Calculated properties

NbTi<sub>3</sub>Si<sub>8</sub> (niobium titanium silicide) in #25, +2% [100] uniaxial strain
functional: DFT (PBEsol)
longest Si–neighbour distance in the first coordination sphere: 3.076 Å
average Poisson strain: -0.541 %

MgZnO2 in R-3m, -2.4% uniaxial strain along [1-100], other dimensions held
functional: rev-vdW-DF2
calculated E<sub>g</sub> (direct): 2.747 eV
expt.: MgZnO2 (alloy, P63mc): band gap 4.5 eV (film)